Simulation summary

Eu-Ag-Al compound EuAg2Al3 (P6/mmm, hexagonal)
functional: DFT (r2SCAN)
avg. Im ε_inter for λ from 800 to 2500 nm: 32

Y2OsB6 (yttrium osmium boride) (Pbam, orthorhombic)
functional: DFT (r2SCAN)
elastic shear modulus: 198 GPa
modulus of elasticity: 455 GPa
Poisson ratio: 0.15
D_calc: 7.45 g cm⁻³
hydrostatic bulk modulus: 215 GPa
universal anisotropic index: 0.04

LuCl3 (lutetium chloride) (R-3, rhombohedral)
functional: r2SCAN+rVV10
VB1–VB2 splitting: 0.13 eV

LiTlHgTe2 (C2/m)
functional: hybrid DFT (HSE06)
computed lowest direct bandgap: 1.48 eV
computed Eg^SOC: 1.17 eV
computed lowest direct bandgap including spin-orbit interaction: 1.30 eV

Ni-Au-Al compound NiAuAl4 (P4/mmm, tetragonal)
functional: DFT (r2SCAN)
elastic shear modulus: 53.0 GPa
modulus of elasticity: 138 GPa
Poisson ratio: 0.31
D_calc: 6.09 g cm⁻³
hydrostatic bulk modulus: 118 GPa
universal anisotropic index: 0.23

YF3 (yttrium fluoride) (P6_3/m, hexagonal)
functional: DFT (r2SCAN)
Y 4d orbital occupancy per atom: 0.9
centroid of the occupied Y 4d PDOS (E_VBM = 0): -2.21 eV
F 2p orbital occupancy per atom: 5.6
centroid of the occupied F 2p PDOS (E_VBM = 0): -1.33 eV

MnLiP2O7 (C2, monoclinic)
functional: r2SCAN+U
maximum local spin magnetic moment μ_spin within a sphere: 3.33 μB

Ba-La-In compound BaLa3In4 (Pmma, orthorhombic)
functional: DFT (r2SCAN)
In 5s orbital occupancy per atom: 1.3
centroid of the occupied In 5s PDOS (EF = 0): -5.21 eV
In 5p orbital occupancy per atom: 2.1
centroid of the occupied In 5p PDOS (EF = 0): -1.39 eV

Mn2Nb3VO12 (manganese niobium vanadium oxide) (Pc, monoclinic)
functional: hybrid DFT (HSE06)
maximum absolute local magnetic moment on Mn (atomic-sphere integration): 4.20 μB
maximum absolute local magnetic moment on V (atomic-sphere integration): 0.14 μB

NdNi4Si (Cmmm)
functional: DFT (r2SCAN)
interband part of Im ε(ω) at a photon energy of 3 eV: 9.9
interband part of Im ε(ω) at a photon energy of 5 eV: 6.4

Sc-Mg-Ag compound Sc2MgAg3 (P4/mmm, tetragonal)
functional: DFT (r2SCAN)
DOS at the Fermi level: 0.69 per eV per atom

RbSb2F7 (P2_1/c, monoclinic)
functional: r2SCAN+rVV10
in-plane electron effective mass: 1.1 m_e
m*_DOS (electrons): 2.6 m_e
conduction band effective density of states Nc at 300 K: 1e+20 per cm³
energy offset of the second conduction band from the first: 0.08 eV
hole effective mass mh*: 3.2 m_e
in-plane hole effective mass: 2.1 m_e

TiFe3Co4 (Pmmm)
functional: DFT (r2SCAN)
average Ti Bader charge: 1.31 e
average Fe Bader charge: 0.23 e
average Co Bader charge: -0.50 e

UPoO (P4/nmm)
functional: r2SCAN+rVV10
magnetization: 0.33 T
P(EF): 65 %

YCu7O12 (Im-3)
functional: r2SCAN shifted to the HSE06 gap
static index of refraction (electronic only): 3.70
high-frequency dielectric constant: 13.7
RI at 589 nm: 7.18
direct absorption onset at α = 1 μm⁻¹: 2.06 eV
computed energy difference ΔE (absorption onset minus band gap): 0.18 eV
direct absorption onset at α = 10 μm⁻¹: 2.10 eV

Pd8Cu2Se (palladium copper selenide) (Immm, orthorhombic)
functional: DFT (r2SCAN)
intensity reflection coefficient at 450 nm: 56 %
intensity reflection coefficient at 550 nm: 58 %
intensity reflection coefficient at 633 nm: 60 %
intensity reflection coefficient at 650 nm: 61 %

Sc-Pd-Sn compound Sc6PdSn2 (P-62m, hexagonal)
functional: DFT (r2SCAN)
Sc 3d orbital occupancy per atom: 1.8
centroid of the occupied Sc 3d PDOS (EF = 0): -1.47 eV
Pd 4d orbital occupancy per atom: 9.2
centroid of the occupied Pd 4d PDOS (EF = 0): -3.86 eV
Sn 5s orbital occupancy per atom: 1.4
centroid of the occupied Sn 5s PDOS (EF = 0): -7.79 eV

Rb3VO(CO3)(O2)2 (Cm)
functional: DFT (r2SCAN)
avg. Bader vol. (Rb): 25.9 Å3
avg. Bader vol. (V): 6.5 Å3
avg. Bader vol. (C): 3.6 Å3
avg. Bader vol. (O): 15.6 Å3

LiTbCu2P2 (lithium terbium copper phosphide) (P-3m1, trigonal)
functional: DFT (r2SCAN)
optical dielectric constant (real part, 633 nm): 8.7
ε2 at 633 nm: 15

Mg3TeO6 (R3, rhombohedral)
functional: r2SCAN shifted to the HSE06 gap
direct absorption onset at α = 1 μm⁻¹: 5.20 eV
computed energy difference ΔE (absorption onset minus band gap): 0.16 eV
direct absorption onset at α = 10 μm⁻¹: 5.76 eV
α_dir(589 nm): 0.00 per μm
ideal solar cell efficiency for a 0.5 μm thick absorber with direct absorption only: 0.0 %

Nb-Pt compound NbPt (Pmma, orthorhombic)
functional: DFT (r2SCAN)
computed energy gap: 0.00 eV
measured: NbPt (phase not stated): band gap = 0 eV (a metal, no gap)

TiTa (P4/mmm)
functional: DFT (r2SCAN)
Ti–Ta nearest-neighbor distance: 2.81 Å
dNN(Ta–Ta): 2.84 Å

BaTl3 (Cmcm)
functional: DFT (r2SCAN)
elastic constant C11: 41.5 GPa
elastic constant C12: 20.8 GPa
elastic constant C13: 24.7 GPa
elastic constant C22: 43.2 GPa
elastic constant C23: 23.2 GPa
elastic constant C33: 53.9 GPa

NiCo3(PO4)4 (Pm)
functional: hybrid DFT (HSE06)
computed energy gap: 1.69 eV

Nb-Ni compound NbNi3 (Pmmn, orthorhombic)
functional: DFT (r2SCAN)
mean atomic volume: 12.0 Å³/atom
measured: volume = 12.44 Å³/atom (diffraction)

CaTeO4 (I4_1/a, tetragonal)
functional: DFT (r2SCAN)
elastic constant C11: 164 GPa
elastic constant C12: 73.0 GPa
elastic constant C13: 45.4 GPa
elastic constant C33: 133 GPa
elastic constant C44: 33.5 GPa
elastic constant C66: 50.7 GPa

La5YBi6 (C2/m)
functional: r2SCAN+rVV10
remark: metallic, and in good metals electrons carry most of the heat
ratio of bulk to shear moduli (K/G): 1.73
longitudinal wave velocity: 3.47 km s⁻¹
S-wave velocity VS: 1.98 km s⁻¹
average sound velocity: 2.20 km s⁻¹
Debye characteristic temperature: 199 K
minimum lattice thermal conductivity κ_min: 0.38 W/m·K

C11H14N2O4 (P-1)
functional: r2SCAN+rVV10
average electron effective mass: 41.00 m_e

Tl4SIF (P21/m)
functional: r2SCAN+rVV10
average Tl Bader charge: 0.60 e
average S Bader charge: -1.01 e
average I Bader charge: -0.60 e
average F Bader charge: -0.79 e

CaNi5In (R-3m)
functional: DFT (r2SCAN)
ΔHf: -0.15 eV atom⁻¹

HfZrCuSi4 (hafnium zirconium copper silicide) (Cmcm, orthorhombic)
functional: DFT (r2SCAN)
avg. Bader vol. (Hf): 13.5 Å3
avg. Bader vol. (Zr): 13.7 Å3
avg. Bader vol. (Cu): 12.4 Å3
avg. Bader vol. (Si): 17.7 Å3

Ca-Cu-Ag-Sn compound CaCuAgSn2 (I-4m2, tetragonal)
functional: DFT (r2SCAN)
volume-normalized absorption cross section of a small nanosphere in water (400–700 nm): 16 μm²/μm³
volume-normalized absorption cross section of a small nanosphere in water (700–1350 nm): 11 μm²/μm³